When ScAg3As2O8 (C2/m) (+3% uniaxial strain along [010], other dimensions held) is calculated with B3PW91, the theoretical smallest direct gap is 3.159 eV.
We ran HISS on Sc3SbSe2Te4 (R3m) and found that its theoretical smallest direct gap is 1.429 eV.
When BaAg2GeS2Te2 (C2) is calculated with DFT (LDA), the theoretical smallest direct gap is 0.361 eV.
We ran LAK on MgTiIr2 (Fm-3m) and found that its theoretical smallest direct gap is 0.331 eV.
When HgCd4SeTe4 (R3m) is calculated with MN15, the theoretical smallest direct gap is 1.588 eV.
When CdHfN2 (I4_1/amd) is calculated with DFT (LDA), the theoretical smallest direct gap is 1.803 eV.
When Sr3SSe2 (Immm) is calculated with DFT-PBEsol, the theoretical smallest direct gap is 2.554 eV.
We ran HISS on Zn2SnSiAs4 (I-42m) and found that its theoretical smallest direct gap is 1.159 eV.
When stishovite (SiO2) (P42/mnm) is calculated with GW (G₀W₀@PBEsol), the theoretical smallest direct gap is 8.231 eV. Measurements on it find an optical gap of 8.75 eV (single crystal, 290 K, optical absorption threshold).
We ran r2SCANh on BaHfN2 (P4/nmm) and found that its theoretical smallest direct gap is 2.345 eV. Measurements on it find a smallest direct gap of 2.18 eV (298 K, diffuse reflectance).
We ran rMS-RPBEl on Sc2InAlN4 (R-3m) (biaxial ε_∥ = -1.5%, (0001) plane) and found that its theoretical smallest direct gap is 2.253 eV.
We ran hybrid DFT (HSE06) on BaNiO3 (barium nickelate) (P6_3mc) and found that its theoretical smallest direct gap is 3.214 eV.
We ran DD-r2SCANH on M-fergusonite lutetium niobate (+1.6% [100] uniaxial strain) and found that its theoretical smallest direct gap is 6.153 eV.
We ran DFT-PBEsol on LiGaS2 (P-4m2) and found that its theoretical smallest direct gap is 2.191 eV. Experiment gives LiGaS2 (Pna21) a band gap of 4.15 eV.
We ran hybrid DFT (HSE06) on SrB2C2 (I4/mcm) and found that its theoretical smallest direct gap is 1.409 eV.
When Ca2AsI (R3m) is calculated with r2SCAN0, the theoretical smallest direct gap is 3.587 eV.